Simulation summary

r2SCAN0 predicts that GaRhF₆ (space group R3̄, no. 148) (on the lattice of InRhF6) has a calculated band-gap energy of 4.99 eV.
HSE06+D3(BJ) predicts that SiS (space group Cmc21) (+1% biaxial strain in the (010) plane) (remark: doubtful) has a calculated band-gap energy of 0.62 eV.
HSEsol gives Zr4TiGa (space group P4/mmm) a calculated band-gap energy of 0.00 eV.
MS-B86bl predicts that RbK₂WS₄ (space group I4̄2m, no. 121) has a calculated band-gap energy of 0.00 eV.
r2SCAN+rVV10 gives ZnSnBi₂ (space group I4̄2d, no. 122) a calculated band-gap energy of 0.00 eV.
DFT (r2SCAN) gives CuAlSeS (space group Cm, no. 8) a calculated band-gap energy of 0.00 eV.
RS-DDH+SOC predicts that Sr₂HfTe₄ (space group Pbam, no. 55) has a calculated band-gap energy of 0.93 eV.
hybrid DFT (HSE06) gives ScAg₂Al₃ (space group P6/mmm, no. 191) (on the lattice of ScCu2Al3) a calculated band-gap energy of 0.00 eV.
SG4 gives ordered Mo₀.₅W₀.₅SiC₂ (space group P3m1, no. 156) a calculated band-gap energy of 0.00 eV.
hybrid DFT (HSE06) predicts that LaPtN (space group P4₂/mmc, no. 131) has a calculated band-gap energy of 0.00 eV.
hybrid DFT (HSE06) predicts that 2H-aluminum phosphide (at 0.5 GPa) has a calculated band-gap energy of 2.70 eV. In experiments on AlP (F-43m) at ambient pressure, the band gap is 2.45 eV (300 K, indirect absorption edge).
HSE06+D3(BJ) gives BiS2 (space group P-1) (on the lattice of BiSe2) a calculated band-gap energy of 1.43 eV. When unstrained BiS2 (C2/m) is measured, the optical gap is 1.1 eV (at an unstated temperature, by UV-Vis-NIR spectroscopy).
evGW0@r2SCAN gives Ba3HfZr2O9 (space group P-3m1) (+3.38% shear strain between [0001] and [11-20]) a calculated band-gap energy of 4.95 eV.
AK13 predicts that ordered ZnGe₀.₅Si₀.₅P₂ (space group I4̄, no. 82) has a calculated band-gap energy of 1.91 eV.
hybrid DFT (HSE06) predicts that Ni2Ga2Sn (space group P-3m1) (-3% biaxial strain in the (0001) plane) has a calculated band-gap energy of 0.00 eV.
r2SCAN+rVV10 gives ordered Ba₀.₅Sr₀.₅TaNS₂ (space group I4mm, no. 107) a calculated band-gap energy of 0.00 eV.
hybrid DFT (HSE06) predicts that ordered Sc₀.₅Al₀.₅N (space group R3̄m, no. 166) (at 10 GPa) has a calculated band-gap energy of 1.78 eV.
r2SCAN+D3(BJ) gives alpha-zinc diphosphide (space group P4₃2₁2, no. 96) (-1.5% uniaxial strain along [001]) a calculated band-gap energy of 1.58 eV. When unstrained ZnP2 (P41212) is measured, the band gap is 2.22 eV (4.2 K, indirect absorption edge).
hybrid DFT (HSE06) predicts that SrCu₂Sn₂ (space group C2/m, no. 12) (+2% uniaxial strain along [001]) has a calculated band-gap energy of 0.00 eV.
HSE06+D3(BJ) predicts that BaS₂O₆ (space group R3, no. 146) has a calculated band-gap energy of 6.90 eV.
hybrid DFT (HSE06) gives gamma-tungsten trioxide (at 5 GPa) a calculated band-gap energy of 3.30 eV. Measurements on WO3 (P21/c) find a band gap of 2.7 eV (n-type).
hybrid DFT (HSE06) predicts that rubidium niobate (RbNbO₃) (space group R3m, no. 160) has a calculated band-gap energy of 4.25 eV.
HISS gives ordered AlP₀.₅Sb₀.₅ (space group Pmc2₁, no. 26) (+1.2% uniaxial strain along [001]) a calculated band-gap energy of 1.75 eV.
HSE06+D3(BJ) predicts that ZrS2 (space group R-3m) has a calculated band-gap energy of 1.67 eV. Experiment gives ZrS2 (phase not stated) a band gap of 1.68 eV (single crystal, 298 K, indirect, E perpendicular to c, optical transmission).